Within Boltzmann equation in r2SCAN+rVV10, orthorhombic ScGeTe₄ (Cmc2₁, No. 36) is found to have a r2SCAN BTE coherent share of κ_lat at 300 K of 3.22 % and a mean relative spectral width of the phonon modes at 300 K from Boltzmann transport theory at the r²SCAN level of 1.68 %.
Within Boltzmann equation in r2SCAN, trigonal Ra₅Ta₄O₁₅ (P3̄m1, No. 164) is found to have a r2SCAN BTE coherent share of κ_lat at 300 K of 14.00 %, a ratio of κ_L in the most conductive direction to that in the least conductive at 300 K (Boltzmann transport, r²SCAN) of 1.39, a smallest principal value of the lattice thermal conductivity tensor at 300 K calculated with the r²SCAN functional of 2.22 W/m·K, a mean relative spectral width of the phonon modes at 300 K from Boltzmann transport theory at the r²SCAN level of 2.15 % and a r2SCAN BTE lattice thermal conductivity at 300 K, averaged over x, y and z of 2.79 W/m·K.
Mg3ZnTe4 (P-43m) was studied in Boltzmann equation in r2SCAN+rVV10, where its r2SCAN BTE coherent share of κ_lat at 300 K equals 1.48 %, its ratio of κ_L in the most conductive direction to that in the least conductive at 300 K (Boltzmann transport, r²SCAN) equals 1.00, its smallest principal value of the lattice thermal conductivity tensor at 300 K from the Boltzmann transport equation with r²SCAN equals 11.02 W/m·K, its mean relative spectral width of the phonon modes at 300 K from Boltzmann transport theory at the r²SCAN level equals 0.98 % and its isotropically averaged lattice contribution to the thermal conductivity at 300 K (vdW-corrected r2SCAN) equals 11.02 W/m·K.
BaMg2F6 (P4/mmm) was studied in Boltzmann equation in r2SCAN, where its r2SCAN BTE coherent share of κ_lat at 300 K equals 11.79 %, its ratio of κ_L in the most conductive direction to that in the least conductive at 300 K (Boltzmann transport, r²SCAN) equals 2.03, its smallest principal value of the lattice thermal conductivity tensor at 300 K from the Boltzmann transport equation with r²SCAN equals 2.23 W/m·K, its mean relative spectral width of the phonon modes at 300 K from Boltzmann transport theory at the r²SCAN level equals 5.35 % and its average κ_L (r2SCAN, 300 K) equals 3.76 W/m·K.
wurtzite magnesium telluride was studied in Boltzmann equation in r2SCAN, where its r2SCAN BTE coherent share of κ_lat at 300 K equals 0.18 %, its ratio of κ_L in the most conductive direction to that in the least conductive at 300 K (Boltzmann transport, r²SCAN) equals 1.21, its smallest principal value of the lattice thermal conductivity tensor at 300 K from the Boltzmann transport equation with r²SCAN equals 15.18 W/m·K, its mean relative spectral width of the phonon modes at 300 K from Boltzmann transport theory at the r²SCAN level equals 0.87 % and its average κ_L (r2SCAN, 300 K) equals 16.3 W/m·K.
Within Boltzmann equation in r2SCAN+rVV10, sulvanite-type copper tantalum selenide is found to have a r2SCAN BTE coherent share of κ_lat at 300 K of 1.48 %, a ratio of κ_L in the most conductive direction to that in the least conductive at 300 K (Boltzmann transport, r²SCAN) of 1.00, a κ_lat along the lowest-conductivity axis (T = 300 K, r2SCAN+rVV10) of 6.29 W/m·K, a mean relative spectral width of the phonon modes at 300 K from Boltzmann transport theory at the r²SCAN level of 1.84 % and a r2SCAN BTE lattice thermal conductivity at 300 K, averaged over x, y and z of 6.29 W/m·K.
Within Boltzmann equation in r2SCAN, InGaN2 (P3m1) is found to have a r2SCAN BTE coherent share of κ_lat at 300 K of 0.00 %, a lattice thermal conductivity anisotropy κ_max/κ_min at 300 K (r2SCAN) of 1.28, a smallest principal value of the lattice thermal conductivity tensor at 300 K calculated with the r²SCAN functional of 64.69 W/m·K, a mode-averaged phonon linewidth normalized by frequency at 300 K with the r2SCAN meta-GGA of 0.4 % and a r2SCAN BTE lattice thermal conductivity at 300 K, averaged over x, y and z of 76.87 W/m·K.
tetragonal silver gallium ditelluride (AgGaTe₂) (I4̄2d, No. 122) was studied in Boltzmann equation in r2SCAN+rVV10, where its r2SCAN BTE coherent share of κ_lat at 300 K equals 5.75 %, its ratio of the largest to the smallest principal lattice thermal conductivity at 300 K in r2SCAN with van der Waals interactions equals 1.04, its κ_lat along the lowest-conductivity axis (T = 300 K, r2SCAN+rVV10) equals 1.53 W/m·K, its mode-averaged phonon linewidth normalized by frequency at 300 K in r2SCAN with van der Waals corrections equals 3.3 % and its r2SCAN BTE lattice thermal conductivity at 300 K, averaged over x, y and z equals 1.57 W/m·K. As measured, AgGaTe2 (I-42d) has a thermal conductivity of 1 W/(m K) (chalcopyrite, 300 K).
Within Boltzmann equation in r2SCAN, rhombohedral Sc₃CrO₆ (R3̄, No. 148) is found to have a r2SCAN BTE coherent share of κ_lat at 300 K of 3.70 % and a mean relative spectral width of the phonon modes at 300 K from Boltzmann transport theory at the r²SCAN level of 0.94 %.
Within Boltzmann equation in r2SCAN+rVV10, tetragonal ordered Mg₀.₅Cd₀.₅GeP₂ (I4̄, No. 82) is found to have a r2SCAN BTE coherent share of κ_lat at 300 K of 0.53 %, a ratio of the largest to the smallest principal lattice thermal conductivity at 300 K in r2SCAN with van der Waals interactions of 1.08, a κ_lat along the lowest-conductivity axis (T = 300 K, r2SCAN+rVV10) of 12.83 W/m·K, a mode-averaged phonon linewidth normalized by frequency at 300 K in r2SCAN with van der Waals corrections of 0.7 % and a r2SCAN BTE lattice thermal conductivity at 300 K, averaged over x, y and z of 13.55 W/m·K.
Within Boltzmann equation in r2SCAN, monoclinic gallium sesquitelluride (Ga₂Te₃) (Cc, No. 9) is found to have a r2SCAN BTE coherent share of κ_lat at 300 K of 1.80 %, a ratio of κ_L in the most conductive direction to that in the least conductive at 300 K (Boltzmann transport, r²SCAN) of 1.42, a smallest principal value of the lattice thermal conductivity tensor at 300 K from the Boltzmann transport equation with r²SCAN of 2.68 W/m·K, a mean relative spectral width of the phonon modes at 300 K from Boltzmann transport theory at the r²SCAN level of 1.10 %, a r2SCAN BTE lattice thermal conductivity at 300 K, averaged over x, y and z of 3.26 W/m·K and a direction-averaged κ_L (r2SCAN, 300 K, 20 nm grains) of 1.01 W/m·K. Experiment gives Ga2Te3 (α, F-43m) a thermal conductivity of 0.47 W/(m K) (300 K).
Within Boltzmann equation in r2SCAN, tetragonal BeAl₂SiN₄ (I4̄2m, No. 121) is found to have a r2SCAN BTE coherent share of κ_lat at 300 K of 0.29 %, a ratio of κ_L in the most conductive direction to that in the least conductive at 300 K (Boltzmann transport, r²SCAN) of 1.16, a smallest principal value of the lattice thermal conductivity tensor at 300 K from the Boltzmann transport equation with r²SCAN of 102.00 W/m·K, a mode-averaged phonon linewidth normalized by frequency at 300 K with the r2SCAN meta-GGA of 0.2 % and an average κ_L (r2SCAN, 300 K) of 107.46 W/m·K.
rhombohedral ordered Mg₀.₅Zn₀.₅Te₀.₅Se₀.₅ (R3m, No. 160) was studied in Boltzmann equation in r2SCAN, where its r2SCAN BTE coherent share of κ_lat at 300 K equals 0.44 %, its ratio of κ_L in the most conductive direction to that in the least conductive at 300 K (Boltzmann transport, r²SCAN) equals 1.33, its smallest principal value of the lattice thermal conductivity tensor at 300 K from the Boltzmann transport equation with r²SCAN equals 11.43 W/m·K, its mean relative spectral width of the phonon modes at 300 K from Boltzmann transport theory at the r²SCAN level equals 0.80 % and its r2SCAN BTE lattice thermal conductivity at 300 K, averaged over x, y and z equals 13.95 W/m·K.
Within Boltzmann equation in r2SCAN, orthorhombic CaGaON (Pca2₁, No. 29) is found to have a r2SCAN BTE coherent share of κ_lat at 300 K of 8.70 %, a ratio of κ_L in the most conductive direction to that in the least conductive at 300 K (Boltzmann transport, r²SCAN) of 1.42, a smallest principal value of the lattice thermal conductivity tensor at 300 K from the Boltzmann transport equation with r²SCAN of 5.91 W/m·K, a mean relative spectral width of the phonon modes at 300 K from Boltzmann transport theory at the r²SCAN level of 2.49 % and an average κ_L (r2SCAN, 300 K) of 7.16 W/m·K.
Within Boltzmann equation in r2SCAN+rVV10, rhombohedral PbSnTe₂ (R3̄m, No. 166) is found to have a r2SCAN BTE coherent share of κ_lat at 300 K of 21.19 %, a ratio of κ_L in the most conductive direction to that in the least conductive at 300 K (Boltzmann transport, r²SCAN) of 1.03, a smallest principal value of the lattice thermal conductivity tensor at 300 K from the Boltzmann transport equation with r²SCAN of 1.10 W/m·K, a mode-averaged phonon linewidth normalized by frequency at 300 K in r2SCAN with van der Waals corrections of 6.6 % and a r2SCAN BTE lattice thermal conductivity at 300 K, averaged over x, y and z of 1.12 W/m·K. Experimentally, Pb0.5Sn0.5Te (alloy, Fm-3m) has a thermal conductivity of 0.77 W/(m K) (295 K, less the electrons' part).
Within Boltzmann equation in r2SCAN+rVV10, orthorhombic MgCd₂Te₃ (Imm2, No. 44) is found to have a r2SCAN BTE coherent share of κ_lat at 300 K of 1.55 %, a ratio of κ_L in the most conductive direction to that in the least conductive at 300 K (Boltzmann transport, r²SCAN) of 1.20, a smallest principal value of the lattice thermal conductivity tensor at 300 K from the Boltzmann transport equation with r²SCAN of 3.83 W/m·K, a mean relative spectral width of the phonon modes at 300 K from Boltzmann transport theory at the r²SCAN level of 1.80 % and an isotropically averaged lattice contribution to the thermal conductivity at 300 K (vdW-corrected r2SCAN) of 4.2 W/m·K.